1. PbCl₂ (Fm3̄m, No. 225): LDA mean atomic volume 26.9 Å^3/atom; vs measured: PbCl2 (Pnma): volume 25.91 Å³/atom (diffraction)
2. La₂CuNiSb₂ (P6̄m2, No. 187): PBEsol mean atomic volume 23.5 Å^3/atom
3. Ga5N2As2Sb (R3m): r2SCAN mean atomic volume 19.0 Å^3/atom
4. Heusler FeCo₂Ge: LDA mean atomic volume 10.9 Å^3/atom
5. La₂PdCuGe₂ (P6̄m2, No. 187): LDA mean atomic volume 21.3 Å^3/atom
6. Mn₃PdAs (P4̄m2, No. 115): r2SCAN mean atomic volume 19.9 Å^3/atom
7. V₅Si (Cmmm, No. 65), at 4.5 gigapascals: PET-OMAD-S (machine-learned potential) mean atomic volume 12.4 Å^3/atom
8. BaSi2 (C2/m): MS0 mean atomic volume 26.0 Å^3/atom; vs measured: BaSi2 (P-3m1): volume 25.20 Å³/atom (diffraction)
9. Mg₂Zn₃Al (R3̄m, No. 166): MACE-MPA-0 (machine-learned potential) mean atomic volume 17.2 Å^3/atom
10. Al₂NP (Pmn2₁, No. 31), at 6 gigapascals: PBEsol mean atomic volume 13.9 Å^3/atom
11. Sn2Sb2Te4Se (Cm): PBEsol+D3(BJ) mean atomic volume 29.7 Å^3/atom
12. CaMg₂NAs (P4/mmm, No. 123): SCAN+rVV10 mean atomic volume 16.9 Å^3/atom